{"formula": "La3Al", "sg": "Pm-3m", "xc": "r²SCAN", "calculated band-gap energy [eV]": 0.00, "lab value": "band gap = 0 eV (a metal, no gap)"}
{"formula": "SiSeS", "sg": "P21/c", "case": "start: HSE06", "xc": "G0W0@HSE06 with spin-orbit coupling", "calculated band-gap energy [eV]": 4.68}
{"formula": "Li2ZnSnS4", "sg": "I-4", "xc": "DD-r2SCANH with spin-orbit coupling", "calculated band-gap energy [eV]": 4.03, "lab value": "Li2ZnSnS4 (phase not stated): band gap = 2.87 eV"}
{"formula": "AgIrS2", "sg": "R-3m", "xc": "r2SCANh", "calculated band-gap energy [eV]": 1.71}
{"formula": "defect chalcopyrite zinc gallium selenide", "xc": "HSE", "calculated band-gap energy [eV]": 2.49, "lab value": "band gap = 2.47 eV (powder, 295 K, diffuse reflectance)"}
{"formula": "AgCuHgSiS4", "sg": "I-4", "xc": "HSE", "calculated band-gap energy [eV]": 1.47}
{"formula": "Ba2YBiO6", "sg": "C2/m", "xc": "HSE", "calculated band-gap energy [eV]": 3.71}
{"formula": "Li5Ni9P7", "sg": "P-6", "xc": "r²SCAN", "calculated band-gap energy [eV]": 0.00}
{"formula": "CdMoTeO6", "sg": "P-421m", "xc": "DD-RSH-CAM with spin-orbit coupling", "calculated band-gap energy [eV]": 5.28, "lab value": "band gap = 3.59 eV (tetragonal)"}
{"formula": "Pr2NBr2Cl", "sg": "Ibam", "xc": "HSE", "remark": "4f levels left out", "calculated band-gap energy [eV]": 4.08}
{"formula": "TeSeO4", "sg": "Ima2", "xc": "HSE", "calculated band-gap energy [eV]": 4.19}
{"formula": "CdSbO2F", "sg": "P21/c", "xc": "HSEsol", "calculated band-gap energy [eV]": 3.87}
{"formula": "Cu2SBr", "sg": "I-42d", "xc": "HSE06+D3", "calculated band-gap energy [eV]": 0.00}
{"formula": "Hg3(AsO4)(BO3)", "sg": "Pna21", "xc": "DD-r2SCANH with spin-orbit coupling", "calculated band-gap energy [eV]": 3.00}
{"formula": "AgRu(SO4)2", "sg": "C2/m", "xc": "HSE", "calculated band-gap energy [eV]": 2.39}
{"formula": "BaSn3S4", "sg": "Pm", "xc": "HSE", "calculated band-gap energy [eV]": 1.26}